Computed values

GGA-PBE run on PtAu in P4/mmm (remark: doubtful) finished: N(E) within ~0.4 eV of E_F = 0.791 states/eV per atom
GGA-PBEsol run on Li2Ag in R3m, (11-20) slab, film 4.4 angstroms in thickness finished: N(E) within ~0.2 eV of E_F = 0.464 states/eV per atom
HSE06@PBE run on chalcopyrite cadmium germanium phosphide in I-42d, (110) slab, film 10.1 angstroms in thickness finished: calculated smallest direct gap = 1.773 eV; vs measured: bulk CdGeP2 (I-42d): band gap = 1.8 eV
DFT-LDA run on NbW2S3Se3 in Cm, sheet, 1L nanosheet finished: N(E) within ~0.2 eV of E_F = 0.396 states/eV per atom
PW91 run on Sc2PtZn, (110) film, around 9 angstroms thick, outermost scandium swapped out for tantalum finished: electron work function = 4.32 eV
HSE06@PBE run on MoTe4Br in P-1, sheet, 2 layers thick finished: electron affinity χ = 3.75 eV
r²SCAN run on sodium peroxide in P-62m finished: cell volume per atom = 12.1 A^3/atom; vs measured: volume = 12.48 Å³/atom (diffraction)
GGA-PBE run on NiCu2Al3 in P-3m1, (10-10) slab, film 14.3 angstroms in thickness finished: calculated bandgap energy = 0.00 eV
GGA-PBEsol run on CrNi3 in P-6m2, (11-20) slab, film 4.9 angstroms in thickness (remark: doubtful) finished: net magnetic moment μ = 0.50 μB per atom
GGA-PBEsol run on RhPt in R-3m, (11-20) slab, film 9.5 angstroms in thickness finished: mean nearest-neighbour distance = 2.640 angstrom, vertical distance between the film's topmost and bottommost nuclei = 8.011 angstrom, shortest interatomic distance d_min = 2.605 angstrom
GGA-PBEsol run on TiCu in P-6m2, (11-20) surface, 4.0 Å film finished: N(E) within ~0.2 eV of E_F = 1.265 states/eV per atom
GGA-PBEsol run on Mg2Sc in P63/mmc, (10-10) surface, 8.3 Å film finished: N(E) within ~0.2 eV of E_F = 1.245 states/eV per atom
r²SCAN run on NiFe in R-3m, (10-11) surface, 4.3 Å film finished: electron work function = 4.58 eV
HSE06@PBE run on r-boron nitride in R3m finished: calculated bandgap energy = 5.40 eV; vs measured: optical gap = 5.95 eV (3-layer polytype, 8 K, micro-photoluminescence)
GGA-PBE run on Sn4S5Se3 in Cm, neutral Se vacancy (site 2 of 3), 24-atom cell finished: calculated maximum bandgap in the neighbourhood of the Fermi energy = 0.445 eV, calculated energy separation between the highest filled and lowest empty states = 0.445 eV; vs measured: undoped SnS1.25Se0.75 (alloy, P-3m1): optical gap = 1.71 eV (300 K, piezoreflectance)
GGA-PBEsol run on ordered Ge0.25Si0.75 in C2, antimony on the germanium site, x_Sb = 25% finished: N(E) within ~0.4 eV of E_F = 0.257 states/eV per atom
GGA-PBE run on ordered In0.5Ga0.5N in P3m1, (11-20) slab, film 6.8 angstroms in thickness finished: electron affinity χ = 4.62 eV
SCC-DFTB (tight binding) run on silver, neutral single vacancy, relative to the pure elements, supercell of 27 atoms finished: formation energy E_f = 1.35 eV; vs measured: Ag (Fm-3m): vacancy formation energy = 1.13 eV (monovacancy)
GGA-PBE run on ω-titanium, (10-10) slab, film 6.6 angstroms in thickness finished: surface energy σ = 2.48 J/m^2; vs measured: Ti (phase not stated): mean surface energy = 1.7 J/m² (high temperature, printed temperature unit doubtful)
GGA-PBEsol run on rock salt lead telluride in Fm-3m finished: a = 6.428 angstrom, density ρ = 8.371 g/cm3, mean nearest-neighbour distance = 3.214 angstrom, average bond length from Te to its 6 closest atoms = 3.214 angstrom; vs measured: a = 6.46 Å (single crystal, 300 K), density = 8242 kg/m³ (cubic, 300 K)
GGA-PBE run on AlP in Imm2, S substituting for P, under +0.8% of biaxial strain in the (110) plane, 1 in 16 finished: substitution energy E_sub = 0.39 eV
GGA-PBEsol run on hafnium tritelluride, sheet finished: a = 3.804 angstrom, unit-cell parameter b = 5.860 angstrom, geometric thickness (center to center of the outermost atoms) = 6.721 angstrom
DFT-LDA run on ordered Ga0.5Al0.5B2N3 in Cm finished: calculated maximum bandgap in the neighbourhood of the Fermi energy = 4.218 eV, calculated energy separation between the highest filled and lowest empty states = 4.218 eV
GGA-PBEsol run on lautite (CuAsS) in Pnma finished: N(E) within ~0.4 eV of E_F = 0.107 states/eV per atom
PBE0@PBE run on TaNO in C2/m, (001) surface, 19.2 Å film finished: calculated smallest direct gap = 3.758 eV; vs measured: bulk TaNO (C2/m): smallest direct gap = 2.59 eV (powder, optical)
r²SCAN run on FePt3 in Pmmm finished: net magnetic moment μ = 1.06 μB per atom; vs measured: FePt3 (disordered fcc, Fm-3m): saturation moment per atom = 1 μB (disordered by cold working, low temperature)
PBE+D3(BJ) run on ordered Mo0.5W0.5S2 in C2/m, sheet, 1L nanosheet finished: ionization energy = 5.81 eV
rVV10 run on orthorhombic tin monoselenide in Pnma, sheet, 3 layers thick finished: cleavage energy = 0.53 J/m^2
SCAN run on 2H-MoTe2 in P63/mmc, sheet, 1 layer finished: electron affinity χ = 3.74 eV; vs measured: MoTe2 (P63/mmc): electron affinity = 4.14 eV (film, 5.6 nm, UPS valence edge combined with the Tauc gap)
GFN1-xTB (tight binding) run on ZrGeSi4N8 in F-43m finished: polycrystalline shear wave velocity = 4.540 km/s, elastic-constant Debye temperature T_D = 705.8 K
PET-OMAD-S (machine-learned potential) run on chalcopyrite CuBS2 finished: cell volume per atom = 13.8 A^3/atom
GGA-PBEsol run on CoNiCu2Al6 in P3m1, (11-20) slab, film 4.0 angstroms in thickness finished: surface energy σ = 1.71 J/m^2